Calculated properties

Na2Li2Sr2CaSi2N6 (Cm) | an estimate of Ce³⁺'s light (PBEsol ΔSCF and a learned potential's force constants, scaled to measurement) | estimated photon energy of 5d → 4f emission from trivalent cerium 1.26 eV
F5H2O7Y7 (P-1) | an estimate of Ce³⁺'s light (r2SCAN+U ΔSCF and a learned potential's force constants, scaled to measurement) | estimated photon energy of 5d → 4f emission from trivalent cerium 2.41 eV
FLa4NO8Si2 (P21) | an estimate of Ce³⁺'s light (r2SCAN+U ΔSCF and a learned potential's force constants, scaled to measurement) | estimated photon energy of 5d → 4f emission from trivalent cerium 2.48 eV
potassium lithium gadolinium hydride (K2LiGdH6) (Fm-3m) | an estimate of Ce³⁺'s light (PBEsol ΔSCF and a learned potential's force constants, scaled to measurement) (remark: in a strongly distorted host) | estimated photon energy of 5d → 4f emission from trivalent cerium 1.64 eV
CCa10O27P6 (P1) | an estimate of Ce³⁺'s light (r2SCAN+U ΔSCF and a learned potential's force constants, scaled to measurement) | estimated photon energy of 5d → 4f emission from trivalent cerium 3.28 eV
LiCa4B3N6 (Im-3m) | an estimate of Ce³⁺'s light (r2SCAN+U ΔSCF and a learned potential's force constants, scaled to measurement) | estimated photon energy of 5d → 4f emission from trivalent cerium 2.19 eV
hexagonal Al2CaO4 | an estimate of Ce³⁺'s light (r2SCAN+U ΔSCF and a learned potential's force constants, scaled to measurement) | estimated photon energy of 5d → 4f emission from trivalent cerium 3.52 eV
B3Ba3CaKN6 (R-3m) | an estimate of Ce³⁺'s light (r2SCAN+U ΔSCF and a learned potential's force constants, scaled to measurement) | estimated photon energy of 5d → 4f emission from trivalent cerium 2.26 eV
BaCa4N6Si2 (C2/c) | an estimate of Ce³⁺'s light (PBEsol ΔSCF and a learned potential's force constants, scaled to measurement) | estimated photon energy of 5d → 4f emission from trivalent cerium 1.28 eV
CaLu2O4 (Pnma) | an estimate of Ce³⁺'s light (PBEsol ΔSCF and a learned potential's force constants, scaled to measurement) | estimated photon energy of 5d → 4f emission from trivalent cerium 2.38 eV
AlCaLiMg2N4Sr (P2/m) | an estimate of Ce³⁺'s light (r2SCAN+U ΔSCF and a learned potential's force constants, scaled to measurement) | estimated photon energy of 5d → 4f emission from trivalent cerium 1.41 eV
Li4Sr4Ga3AlN8 (Pm) | an estimate of Ce³⁺'s light (r2SCAN+U ΔSCF and a learned potential's force constants, scaled to measurement) | estimated photon energy of 5d → 4f emission from trivalent cerium 2.02 eV
gadolinium lutetium scandium oxide (Gd10Lu3Sc3O24) (R-3), site: Gd1 | an estimate of Ce³⁺'s light (PBEsol ΔSCF and a learned potential's force constants, scaled to measurement) | estimated photon energy of 5d → 4f emission from trivalent cerium 1.65 eV
Cs8F14H8La4Na4O (Pmm2) | an estimate of Ce³⁺'s light (r2SCAN+U ΔSCF and a learned potential's force constants, scaled to measurement) | estimated photon energy of 5d → 4f emission from trivalent cerium 1.62 eV
Be2CaN10OP4Y2 (P4bm) | an estimate of Ce³⁺'s light (PBEsol ΔSCF and a learned potential's force constants, scaled to measurement) | estimated photon energy of 5d → 4f emission from trivalent cerium 3.20 eV
monoclinic vaterite (CCaO3) (C2/c) | an estimate of Ce³⁺'s light (PBEsol ΔSCF and a learned potential's force constants, scaled to measurement) | estimated photon energy of 5d → 4f emission from trivalent cerium 3.30 eV